Simulation summary

Mn<sub>5</sub>Ni (space group P-62m, no. 189)
functional: GGA-PBEsol
volume: 10.3 Å³/atom

Al<sub>2</sub>O<sub>5</sub>Si (space group Cmcm, no. 63)
functional: HISS
volume: 9.0 Å³/atom
experimental value: Al2O5Si (P-1): volume = 9.19 Å³/atom (diffraction)

AlAuHfPd (space group F-43m, no. 216)
functional: HISS
volume: 17.0 Å³/atom

Ge<sub>4</sub>Nb<sub>3</sub>Ti<sub>4</sub> (space group Immm, no. 71)
functional: r²SCAN
volume: 16.8 Å³/atom